We ran r²SCAN on a neutral nickel monovacancy (next to 8 Al and 6 Ni) in Ni3CuAl2 (No. 123) (simulation box of 24 atoms) (remark: doubtful: the average over energy may be far from the value at the Fermi level itself, and can even change the other way) and found that its density of states within about 0.4 eV of the Fermi level is 0.447 states/eV per atom.
When YB2C (Pbam) is calculated with HSE, the density of states within about 0.4 eV of the Fermi level is 0.162 states/eV per atom.
We ran r²SCAN+rVV10 on a neutral Ni-on-Rh antisite in Rh4Ni (I4/m) (30-atom cell) and found that its density of states within about 0.4 eV of the Fermi level is 1.508 states/eV per atom.
When an arsenic-for-cobalt substitution in Co3Si (No. 194) (on 1 of 18 sublattice sites) is calculated with GGA-PBEsol, the density of states within about 0.4 eV of the Fermi level is 1.238 states/eV per atom.
When Ba2IrO6 (No. 186) is calculated with GGA-PBEsol, the density of states within about 0.4 eV of the Fermi level is 0.580 states/eV per atom.
When Ni is calculated with HSE (remark: doubtful: the cells may be in different spin or electronic states, so their differences needn't come from the stated change), the density of states within about 0.4 eV of the Fermi level is 0.655 states/eV per atom, the spin polarisation near the Fermi level is -76.59 % and the largest spin moment on one atom is 0.957 μB. Measurements on it find an ordered moment of 0.62 μB (for Ni, neutron scattering).
When a copper-for-nickel substitution in TiTaNiAu (No. 99) (on 1 of 8 sublattice sites) is calculated with r²SCAN, the density of states within about 0.4 eV of the Fermi level is 0.491 states/eV per atom.
We ran r²SCAN on a neutral Rh interstitial in Sr3Rh2Cu (R-3c) (24-atom cell) and found that its density of states within about 0.4 eV of the Fermi level is 0.692 states/eV per atom.